First-principles data

Formula, Symmetry, System, Functional, Calculated band gap [eV], experiment
argutite (germania), -, -, HSE06@PBE, 2.96, "band gap 4.68 eV (rutile, 10 K, optical absorption)"
BiSSbTe2, -, "isolated sheet, bilayer, one layer rotated by 180°, Te directly above Sb", optB88-vdW, 0.66, -
AlAsBSb, Pm, superlattice with a 1 + 1 repeat, DFT (PBEsol), 0.00, -
anatase hafnia, -, -, B3LYP, 6.33, HfO2 (phase not stated): band gap 5.6 eV
S4Se4Sn2WZr, P2, superlattice with a 2 + 2 repeat, DFT (LDA), 0.00, -
SrS2 (strontium disulfide), I4/mmm, -, HSE06@PBE, 2.63, "SrS2 (C2/c): band gap 2.47 eV (nanostructure, diffuse reflectance)"
Al2As2GaInP2, R3m, superlattice with a 1 + 1 repeat, DFT (PBE), 0.84, -
cubic LAO, Pm-3m, -, GW (G0W0@PBE), 4.77, LaAlO3 (amorphous): band gap 5.6 eV
HgSTeZn, P3m1, -, PBE0, 1.07, -
GePbSiSn, P-4m2, superlattice with a 2 + 2 repeat, DFT (PBE), 0.00, -
InSSeTa, Pmm2, superlattice with a 1 + 1 repeat, DFT (PBEsol), 0.00, -
Al2AsGa2P2Sb, Cm, superlattice with a 2 + 2 repeat, DFT (PBEsol), 0.50, -